Simulation summary

HSE06+D3(BJ) run on orthorhombic GeI3F (Pnma), at 4.5 GPa finished: theoretical smallest direct gap = 2.662 eV, hole mass (harmonic mean over directions) = 0.642 m_e
DFT (LDA) run on tetragonal germanium tetrabromide (I-42m), at 6 GPa finished: mean electron effective mass = 0.53 electron masses
PET-MAD-S 1.6 (machine-learned potential) run on pyrite iridium disulfide finished: volume = 15.6 Å³ per atom [expt.: IrS2 (Pnma): volume = 16.54 Å³/atom (diffraction)]
rev-vdW-DF2+SOC run on rhombohedral TaMoS2Se2 (R3m) finished: density of states within about 0.2 eV of the Fermi level = 0.409 states/eV per atom
DFT-r2SCAN run on monoclinic K2CdGeSe3S (Cm) finished: volume = 27.1 Å³ per atom
BLYP run on B1 indium arsenide, at 2 GPa finished: volume = 25.0 Å³ per atom [expt.: InAs (F-43m) at ambient pressure: volume = 27.79 Å³/atom (diffraction)]
rev-vdW-DF2 run on rhombohedral ordered GaTe0.5S0.5 (R3m) (remark: without LO-TO splitting) finished: highest zone-center phonon frequency = 294 cm⁻¹
SG4 run on ZrNbMnFe (F-43m) finished: bulk modulus = 202 GPa
LDA+SOC run on bcc tantalum finished: volume = 17.2 Å³ per atom [expt.: volume = 18.01 Å³/atom (diffraction)]
DFT-HSE06 run on HfTaV2O6 (R3) (remark: not the ground state) finished: largest spin moment on one atom = 2.547 μB
r2SCAN+D3(BJ) run on monoclinic C14H24Ge2 (C2/m) (remark: doubtful: the cell isn't fully relaxed) finished: formation energy = -0.09 eV per atom
PET-OMat-S (machine-learned potential) run on calcite-type InBO3 (R-3c), +2% uniaxial strain along [1-100], other dimensions held finished: energy relative to the unstrained cell = 3.869 meV/atom, uniaxial stress, positive in tension = 5.524 GPa
r2SCAN+D4 run on triclinic C3H3N7O3 (P-1), +1.6% biaxial strain in the (100) plane finished: theoretical smallest direct gap = 3.498 eV
rVV10 run on triclinic C18H4Cl4As4S4 (P-1) (remark: doubtful) finished: hole mass (harmonic mean over directions) = 3.121 m_e
DFT-PBEsol run on 2H-barium nickelate, -2% biaxial strain in the (0001) plane finished: mean electron effective mass = 1.18 electron masses
DFT-PBEsol run on V2FeNi5 (Cmmm) finished: volume = 10.8 Å³ per atom